UAsSb [P4/nmm] by PET-OMat-S (machine-learned potential) -> volume 24.0 A^3/atom; vs measured: volume 24.32 Å³/atom (diffraction)
InPd<sub>4</sub>Mn<sub>3</sub> [I4/mmm], 2 GPa by PBEsol+DMFT (remark: not the ground state) -> max. long-lived d moment (PM state) 3.931 μB, maximum equal-time d-shell moment 4.018 μB